DFT results

orthorhombic Ga2Ni2RuCuTa2 (space group C222) / PBEsol / volume 13.6 Å3/atom
monoclinic GaBiO3 (space group Cm) / PBEsol / volume 12.9 Å3/atom
trigonal B2NP (space group P3m1) / optB88-vdW / volume 9.1 Å3/atom
tetragonal Hg2SiGeP4 (space group I-4) / r2SCAN / volume 21.8 Å3/atom
orthorhombic Hg2ZnAu6Pt3 (space group Cmm2), under biaxial strain of +2% in the (100) plane / GAM / volume 18.6 Å3/atom
trigonal Hg2Cu2MgSr (space group P-3m1) / r2SCAN / volume 21.6 Å3/atom
chalcopyrite MgGeAs2 / vdW-DF3-opt2 / volume 25.1 Å3/atom
LiO2 (space group Immm) / r2SCAN / volume 9.0 Å3/atom; vs experiment: LiO2 (Fm-3m): volume = 8.59 Å³/atom (diffraction)
triclinic NbTaSrBaO7 (space group P1) / MACE-MPA-0+D3(BJ) (machine-learned potential) (remark: doubtful: it relaxed to a cell whose proportions differ from the given one's by over 8%) / volume 19.4 Å3/atom
Ca3Sr3As4P2 (space group P-62m) / PBEsol / volume 26.8 Å3/atom
trigonal Zn2Mg2S3Se (space group P3m1), +2% [11-20] uniaxial strain / LDA / volume 21.2 Å3/atom
tetragonal InZn2Ti3 (space group P4/mmm) / r2SCAN-L / volume 16.5 Å3/atom